At the HSEsol level, Li4Ba3As4 (space group Immm, orthorhombic) shows a calculated minimum direct energy gap of 0.58 eV and a calculated density of 4.76 g/cm3. According to r2SCAN meta-GGA, epsilon-Hf3N2 has an average volume per atom of 13.9 Å³/atom. According to r2SCAN meta-GGA, copper molybdate (CuMoO4) (space group P42/m, tetragonal) has a maximum on-site magnetic moment of 0.68 Bohr magnetons, a spontaneous magnetization of 0.00 T and a FM stabilisation energy against the most favourable competing order of -7 meV per magnetic atom. According to DFT (PBE), Fe2NiGa (space group P42/mmc, tetragonal) has an average volume per atom of 11.9 Å³/atom. As measured, Fe2NiGa (Fm-3m) has a volume of 12.07 Å³/atom (diffraction). At the a test of r2SCAN's magnetic order (no splitting calculated) level, SrGeOsO5 (space group C2/c, monoclinic) shows an average altermagnetic spin splitting (HSE06) of 0.000 eV. At the BEEF-vdW level, Ni3SnC (space group Pm-3m, cubic) (compare: elements) shows a formation energy calculated with the BEEF-vdW functional of 0.074 eV atom⁻¹ and a standard deviation σ_BEEF of the formation energy E_f of 0.115 eV atom⁻¹. According to r2SCAN meta-GGA, Rb4NiO2I3 (space group P-1) has a calculated density of 3.57 g/cm3 and a crystal binding energy relative to isolated atoms of 3.21 eV atom⁻¹. At the r2SCAN meta-GGA level, Mg2SnS4 (space group Pmn21, orthorhombic) shows a total magnetic moment per atom of 0.00 Bohr magnetons per atom.